Calculated properties

At the r2SCAN+D3(BJ) level, SO2 in No. 41 (remark: doubtful) shows a cell volume per atom of 17.4 A^3/atom. Experimentally, SO2 (Aea2) has a volume of 18.45 Å³/atom (143 K, diffraction).
According to DFT (LDA), CaMgIn in I4/mmm has an electronic density of states near the Fermi level (within about 0.2 eV) of 0.647 states/eV per atom.
According to rev-vdW-DF2, Rh2CuGa in No. 225 has an electronic density of states near the Fermi level (within about 0.2 eV) of 1.039 states/eV per atom and an average Fermi velocity of 3.359 10⁵ m/s.
According to PET-MAD-S 1.6 (machine-learned potential), Sc2GeTe in No. 166 has a Hill shear modulus of 48.44 GPa, a VRH Young's modulus of 115.4 GPa, a stiffness matrix element C11 of 123.7 GPa, a stiffness matrix element C12 of 25.27 GPa, a stiffness matrix element C13 of 35.59 GPa and a stiffness matrix element C33 of 121.2 GPa.
According to DFT-HSE06, NaLaIn2Cl6 in No. 146 has a ΔHf of -1.77 eV/atom.
At the PBEsol+DMFT level, TaNb2Cr2Mo in Cmmm shows a maximum dynamically screened moment of a d shell in the paramagnetic state of 0.315 μ_B, a highest instantaneous on-site magnetic moment of the d electrons of 2.051 μ_B and an effective mass enhancement of 1.217.
At the DFT-HSE06 level, YZrNi4Ga2 in P-6m2 shows a cell volume per atom of 15.3 A^3/atom.
At the RPA@r2SCAN level, ScAgZnAl in F-43m shows a ΔHf of -0.30 eV/atom.
At the DFT-HSE06 level, Ir2CuZn4 in No. 65 (using the Ir2AuZn4 cell parameters) shows an electronic density of states near the Fermi level (within about 0.2 eV) of 0.246 states/eV per atom.
At the DFT-PBEsol level, K2ScRuO6 in Amm2 shows a cell volume per atom of 15.3 A^3/atom.
At the DSH level, Rb2SeCl6 in No. 225 shows a calculated electronic band gap of 4.28 eV.
At the DFT-HSE06 level, Au3Pd in No. 194 shows a calculated electronic band gap of 0.00 eV.
According to DFT-HSE06, Nb4AsP3 in No. 25 (-4.5% biaxial strain parallel to (001)) (remark: without LO-TO splitting) has a highest Γ-point phonon frequency of 422 cm⁻¹.
According to DFT-HSE06, LaTaO4 in I41/a (+3.6% biaxial strain in the (001) plane) has a calculated min. direct gap of 6.329 eV, an elastic strain energy of 25.79 meV/atom and an average in-plane normal stress (+ tensile, − compressive) of 7.440 GPa.
According to optB86b-vdW, TaTiN2 in No. 51 has a ΔHf of -1.40 eV/atom.
According to DFT-HSE06, CdHg5S4Te2 in No. 156 (+3% axial strain along [11-20] at fixed cross-section) has a calculated electronic band gap of 0.00 eV.